Compound & Space group & Case & experiment & Functional & Remark & Result \\
\hline
NbAlC & P4/nmm, no. 129 & - & - & r2SCAN meta-GGA & - & lattice parameter along the a axis 3.163 angstrom; length of lattice vector c 7.843 angstrom; crystal density 5.584 g/cc; average nearest-neighbor distance ⟨dNN⟩ 2.063 angstrom \\
Al3P2Sb & I-4m2, no. 119 & - & - & RPBE & doubtful & directional harmonic mean hole mass ⟨1/mh*⟩⁻¹ 0.288 m0 \\
NaCl-type scandium monoarsenide & - & -2.4% isotropic strain within the (001) plane & - & DFT (PBEsol) & - & crystal density 5.239 g/cc; average nearest-neighbor distance ⟨dNN⟩ 2.640 angstrom; shortest As–neighbor distance in the first coordination shell 2.640 angstrom; longest As bond length in the first coordination shell 2.725 angstrom; out-of-plane strain normal to (001) 0.730 % \\
2H-zinc monosulfide & - & +2% isotropic strain within the (0001) plane & - & DFT (PBEsol) & - & out-of-plane strain normal to (0001) -1.223 % \\
GeIn & Pm-3m, no. 221 & - & - & DFT (PBE) & - & density of states within about 0.2 eV of the Fermi energy 0.507 states/eV per atom; mean Fermi velocity ⟨vF⟩ 11.97 10⁵ m/s \\
LiScS2 & R-3m, no. 166 & +2.25% uniaxial deformation along [1-100] & - & DFT (PBEsol) & - & Hill shear modulus 38.64 GPa; isotropic Young's modulus in the Voigt–Reuss–Hill (VRH) scheme 94.42 GPa; elastic strain energy 3.246 meV per atom; tension-positive uniaxial stress 2.722 GPa; Poisson's ratio (Hill) 0.222 \\
B1 lead monosulfide & - & +1.5% isotropic strain within the (111) plane & unstrained PbS (Fm-3m): band gap = 0.41 eV (bulk) & GW (G₀W₀@PBE) & - & calculated VBM–CBM gap 0.6 eV \\
YGa2 & P6/mmm & - & volume = 21.05 Å³/atom (diffraction) & PET-OMAD-S (machine-learned potential) & - & volume 20 Å³ per atom \\
fluorite-type LaH2 & Fm-3m & -1% biaxial strain in the (001) plane & unstrained LaH2 (Fm-3m): resistivity = 30 μΩ cm (295 K) & r2SCAN meta-GGA & - & lowest Γ-point phonon frequency excluding acoustic modes (imaginary reported as negative) 818.5 cm^-1; 300 K lattice-scattering resistivity in the basal plane 20.67 μΩ-cm; phonon-limited resistivity along the c axis at 300 K 22.01 μΩ-cm; λe-ph 0.257; electronic mean free path at T = 300 K 8.275 nm \\
rock-salt CaTe & Fm-3m & -3% biaxial strain in the (111) plane, other dimensions held & - & vdW-DF & - & elastic strain energy 16.98 meV per atom; mean in-plane stress σ∥ (positive = tensile) -2.945 GPa \\
cubic BAs & F-43m & - & volume = 13.63 Å³/atom (diffraction) & SCAN & - & volume 14 Å³ per atom \\
antifluorite disodium telluride & - & at p = 1.5 GPa & Na2Te (Fm-3m) at ambient pressure: density = 2.9 g/cm³; Na2Te (fluorite, Fm-3m) at ambient pressure: a = 7.31 Å (X-ray diffraction) & DFT (PBEsol) & - & lattice parameter along the a axis 7.085 angstrom; crystal density 3.242 g/cc; average nearest-neighbor distance ⟨dNN⟩ 3.068 angstrom; shortest Na–neighbor distance in the first coordination shell 3.068 angstrom; longest Na bond length in the first coordination shell 3.068 angstrom; volume change -6.186 % \\